First-principles data

We ran SevenNet-0 (machine-learned potential) on NbTa2CN2 (P3m1) and found that its cell volume per atom is 11.3 Å^3/atom.
When wurtzite CdS (P6_3mc) is calculated with DFT-LDA, the cell volume per atom is 23.7 Å^3/atom. Experiment gives it a volume of 25.12 Å³/atom (diffraction).
We ran DFT (r2SCAN) on rock salt ZrN (biaxial ε∥ = -2.25%, (001) plane) and found that its phonon-induced electrical resistivity parallel to the basal plane at room temperature is 11.44 micro-ohm cm, its ρph(300 K) along c is 16.62 micro-ohm cm, its total EPC strength λ is 0.820 and its electron mean free path λ (300 K) is 5.345 nm. When unstrained ZrN (Fm-3m) is measured, the electron–phonon coupling constant is 0.67. When unstrained ZrN (cubic (A1), Fm-3m) is measured, the resistivity is 13.6 μΩ cm. When unstrained ZrN (fcc, Fm-3m) is measured, the resistivity is 21 μΩ cm.
We ran optB88-vdW on hexagonal close-packed Ti (at 1.5 gigapascals) and found that its basal-plane resistivity scaling figure of merit (ρ0λ) is 12.46 10⁻¹⁶ Ω m² and its c-axis resistivity scaling figure of merit (ρ0λ) is 9.840 10⁻¹⁶ Ω m².
We ran r2SCAN+D3(BJ) on Al2SeS (R3m) and found that its theoretical direct gap Eg,dir is 2.825 eV.
We ran DFT (PBE) on CuLi3 (Pm-3m) and found that its bulk modulus B0 is 27 GPa.
When MoSi2-type Hf2Cu (I4/mmm) is calculated with DFT (PBEsol), the cell volume per atom is 18.0 Å^3/atom. In the lab, Hf2Cu (I4/mmm) shows a volume of 18.64 Å³/atom (diffraction).
We ran PET-OMAD-S (machine-learned potential) on TiTa2B6 (R-3m) and found that its formation energy is -0.88 eV per atom.
We ran LAK on zinc blende InP (under uniaxial strain of +2% in the [111] direction) and found that its strain energy is 3.377 meV per atom and its uniaxial tensile stress (negative in compression) is 2.060 GPa.
When SiSn (P3m1) is calculated with PET-OMAD-S (machine-learned potential), the GH is 27.69 GPa, the polycrystalline Young's modulus (Hill) is 71.54 GPa, the elastic modulus C11 is 99.75 GPa, the elastic modulus C12 is 39.75 GPa, the elastic modulus C13 is 32.52 GPa and the elastic modulus C33 is 106.5 GPa.
We ran DFT (PBEsol) on AlSb (F-43m) (at 2 GPa) and found that its a is 6.098 Å, its ρ is 4.357 g/cc, its average nearest-neighbor distance is 2.641 Å, its d_min(Sb–first shell) is 2.641 Å, its longest Sb bond length in the first coordination shell is 2.641 Å and its change in cell volume is -3.379 %. Measurements on AlSb (F-43m) at ambient pressure find a density of 4.18 g/cm³ (solid at its melting point). Measurements on AlSb (zinc blende, F-43m) at ambient pressure find a = 6.135 Å.
When rhombohedral TiBaO3 (R3m) (at 7.5 gigapascals) is calculated with DFT (PBEsol) (remark: without LO-TO splitting), the highest-frequency Γ mode without LO–TO splitting is 508 1/cm. As measured, TiBaO3 (R3m) at ambient pressure has a highest zone-centre phonon of 522 cm⁻¹ (single crystal, Raman scattering).